Crystal	Space group	System	Functional	Remark	Result	observed
BaCaTiSnO6	I-4	-	DFT-PBEsol	-	ρ_calc 5.806 g/cc; average nearest-neighbor distance 2.097 Å; unit cell dimension a 5.588 Å; c-axis lattice parameter 8.061 Å; mean Ca-site bond distance (CN = 12) 2.816 Å	-
Co2Ni2GeSi3	Pm	(100) plane strained biaxially by -4.5%, remaining dimensions unchanged	MACE-MPA-0 (machine-learned potential)	-	E(ε) − E(0) 68.80 meV/atom; average in-plane normal stress (+ tensile, − compressive) -22.78 GPa	-
NbSi3C4	P3m1	-	DFT-PBE	-	mean atomic volume 11.5 Å^3/atom	-
BiTe	P63/mmc	starting prototype: NiAs	PET-OMat-S (machine-learned potential)	doubtful: it includes the strain energy of another functional's geometry	formation energy per atom -0.01 eV per atom	BiTe (P-3m1): formation enthalpy = -34 kJ/mol (298 K, EMF of concentration cells)
anatase (TiO2)	-	-	DFT-PBEsol	-	static εr 48.5	static permittivity = 31 (anatase, 298 K, at 1 MHz)
RuNiPt2	P4/mmm	-	DFT-PBE	-	formation energy per atom 0.12 eV per atom	-
Ti3Mo3Si4	Amm2	-	PET-MAD-S 1.6 (machine-learned potential)	-	Voigt–Reuss–Hill shear modulus 116.7 GPa; modulus of elasticity (Hill average) 287.3 GPa	-
pyrophanite (MnTiO3)	R-3	biaxial ε∥ = -1.5%, (0001) plane	DFT (r2SCAN)	-	mean atomic volume 10.6 Å^3/atom	unstrained MnTiO3 (R-3): volume = 10.89 Å³/atom (diffraction)
ZrWSn2S8	C2/m	-	MACE-MPA-0 (machine-learned potential)	-	mean atomic volume 23.3 Å^3/atom	-
Mo6C5	C2/m	biaxial ε∥ = +0.8%, (001) plane	PW91	-	DOS near EF (about ±0.4 eV) 0.608 states/eV per atom	-
Eu3Fe2Sn3	Cmcm	-	PBE+U	-	mean atomic volume 26.8 Å^3/atom	-
β-LiAl	Fd-3m	P = 2.5 GPa	DFT (r2SCAN)	-	DOS near EF (about ±0.2 eV) 0.119 states/eV per atom; melting temperature 1115 K	LiAl (Fd-3m) at ambient pressure: melting point = 700 °C
ordered Si0.5Ge0.25Sn0.25	P3m1	biaxial ε∥ = +1.5%, (0001) plane	DFT (r2SCAN)	without LO-TO splitting	highest phonon wavenumber at q = 0 (without LO–TO splitting) 382 cm-1	-
In2TeSe	R3m	-	r²SCAN+D3(BJ)	-	theoretical energy band gap 0.40 eV	-
TiMoC	R3m	-	SCAN	-	mean atomic volume 12.6 Å^3/atom	-
FePtMn	Imm2	-	DFT-PBE	not the ground state	theoretical energy band gap 0.00 eV	-
Ag2Bi2Se3S	Imm2	-	DFT-PBE	-	mean atomic volume 24.8 Å^3/atom	-
Heusler LiIrGa2	-	-	DFT (r2SCAN)	-	DOS near EF (about ±0.2 eV) 0.357 states/eV per atom; Fermi velocity averaged over the Fermi surface 8.764 10⁵ m/s	-
BaZrO3	Cmmm	same cell size and shape as PbZrO3	DFT-PBEsol	-	bulk modulus B0 171 GPa	-
MgBe2H6	C222	-	PET-MAD-S 1.6 (machine-learned potential)	-	mean atomic volume 11.1 Å^3/atom	-
rock-salt LaAs	Fm-3m	-3% biaxial strain in the (001) plane	revPBE	-	mean atomic volume 28.8 Å^3/atom	unstrained LaAs (Fm-3m): volume = 28.72 Å³/atom (diffraction)
La2FeAlO6	R-3	-	DFT-PBE	not the ground state	mean atomic volume 11.8 Å^3/atom	-
Hg2PbSe2Te	Immm	-	DFT-PBEsol	-	ρ_calc 9.403 g/cc; average nearest-neighbor distance 2.837 Å; unit cell dimension a 4.114 Å; unit cell dimension b 6.243 Å; c-axis lattice parameter 12.29 Å; mean Pb-site bond distance (CN = 6) 3.027 Å	-
Au4NiAgSn6	P3m1	-	DFT-PBEsol	-	DOS near EF (about ±0.4 eV) 0.386 states/eV per atom	-
Nb2O5	P2/m	-	SevenNet-l3i5 (machine-learned potential)	-	mean atomic volume 14.4 Å^3/atom	Nb2O5 (C2/c): volume = 11.91 Å³/atom (diffraction)
LaB6	Pm-3m	P = 5 GPa	DFT-PBEsol	-	minimum optical phonon frequency ω_min at the Γ point (imaginary modes negative) 197.2 cm-1	-
ordered Sb2Se0.5S0.5	P3m1	-	rev-vdW-DF2	-	theoretical energy band gap 0.00 eV	-
Ga3PAs2	P3m1	-	rSCAN	-	formation energy per atom -0.47 eV per atom	-
ScGaAlN3	P3m1	same cell size and shape as ScInAlN3	GW (G0W0@PBE)	-	theoretical energy band gap 2.30 eV	-
FeSb2	Pnnm	(010) plane strained biaxially by -2.25%, remaining dimensions unchanged	MACE-MPA-0 (machine-learned potential)	-	E(ε) − E(0) 15.10 meV/atom; average in-plane normal stress (+ tensile, − compressive) -5.620 GPa	-
SnSi2C3	P63mc	-	GLLB-SC	-	orientationally averaged effective hole mass (harmonic average) 0.483 m₀	-
HfZrO4	I41/a	+1.5% biaxial strain in the (001) plane	DFT (r2SCAN)	-	theoretical direct band gap 4.617 eV	-